Simulation summary

cubic Rh2ZrIn [Fm-3m, #225] by r²SCAN -> theoretical density 10.09 g/cc, energy above the lowest-energy combination of other phases 25 meV per atom, cohesive energy 5.55 eV per atom, density of states at the Fermi energy 0.70 per eV per atom
cubic GdAl3 [Pm-3m, #221] by r²SCAN -> modulus of rigidity 71 GPa, Young's modulus 165 GPa
rhombohedral InGaS3 [R3m, #160] by HSE -> theoretical lowest direct bandgap 1.98 eV; vs experimental value: InGaS3 (P61): band gap = 2.73 eV (imaging spectroscopic ellipsometry)
cubic Ca3PCl3 by r²SCAN -> V/N 26.2 Å³ per atom; vs experimental value: volume = 26.22 Å³/atom (diffraction)
tetragonal Li2ZnCl4 [I-42m, #121] by HSE -> theoretical lowest direct bandgap 6.41 eV
tetragonal NaCuC2 [P4/mmm, #123] by DD-r²SCANH with spin-orbit coupling -> theoretical E_gap 2.53 eV
cubic ordered SrSe0.25S0.75 [Pm-3m, #221] by HSE -> ΔEf -2.30 eV per atom
tetragonal MnCuH2 [P4/mmm, #123] by r²SCAN -> ΔEf 0.13 eV per atom
monoclinic Lu2HfRe5Al [C2, #5] by r²SCAN -> V/N 17.6 Å³ per atom
Rb2O2 [P63/mmc], no spin by r²SCAN -> theoretical E_gap 2.72 eV
KPt2Se3 [R-3m] by HSE -> theoretical E_gap 1.57 eV
BaAu2F8 [P-1] by r²SCAN -> net magnetic moment μ 0.00 μB per atom
orthorhombic CsLiSnSe2 [Pnma, #62] by r²SCAN+rVV10 -> theoretical density 4.41 g/cc, energy above the lowest-energy combination of other phases 75 meV per atom, cohesive energy 3.30 eV per atom
tetragonal Na2SrAs2 [I4/mmm, #139] by HSEsol -> theoretical density 3.79 g/cc
trigonal KLiCd3S4 [P3m1, #156] by HSEsol -> theoretical lowest direct bandgap 2.43 eV, theoretical density 4.02 g/cc, energy above the lowest-energy combination of other phases 6 meV per atom
(SCl2F)(BF4) [Cm] by r²SCAN+D4 -> V/N 16.9 Å³ per atom